C2SiTi (P3m1), neutral vacancy on the carbon sublattice (site 2 of 6), 36 atoms/cell by PBE (remark: doubtful: the moment doesn't fit the electron count, so bands are partly filled on this k-mesh) → net spin magnetization integrated over the cell 1.809 μ_B, max. atomic spin moment ms 0.343 μ_B
alpha-sodium disulfide(10-10) surface, 17.7-Å-thick slab by PBE → electron affinity 3.45 eV
zabuyelite (Li2CO3) (C2/c) by PBE0@PBE → calculated minimum direct band gap 8.185 eV; vs experiment: optical gap 7.5 eV (roughly, between 7.1 and 7.6 eV by the onset's assumed shape, at 295 K, by reflection electron energy loss spectroscopy)
Co3NiFe8 (Pm-3m) by PBEsol → electronic DOS in a window of about ±0.4 eV centered on the Fermi energy 0.903 states/eV per atom, spin polarization P close to the Fermi level -51.07 %, max. atomic spin moment ms 2.674 μ_B
SnGeO4 (I41md) by PBEsol → lattice parameter a 6.527 angstrom, cell parameter along the c axis 6.106 angstrom, mass density 6.519 g/cc, average nearest-neighbor distance ⟨dNN⟩ 1.914 angstrom, Ge–neighbour distance averaged over the 6 closest atoms 1.930 angstrom
ordered Mg0.5Zn0.5O(010) surface (C2/m), 6.0-Å-thick slab by MACE-MPA-0+D3(BJ) (machine-learned potential) → E_surf 2.13 J m-2
fergusonite yttrium niobate, nitrogen dopant on an oxygen site (4-fold site), 12.5% N-doped by HSE06@PBE → calculated largest eigenvalue gap in the neighborhood of the Fermi level 2.572 eV, calculated E_LUMO − E_HOMO 1.691 eV, net spin magnetization integrated over the cell 1 μ_B, max. atomic spin moment ms 0.252 μ_B; vs experiment: undoped YNbO4 (C2/c): band gap 4.4 eV (transmittance)
ZrTiC (R3m), (11-20) surface, 8.0 Å film by LDA → electronic DOS in a window of about ±0.2 eV centered on the Fermi energy 0.955 states/eV per atom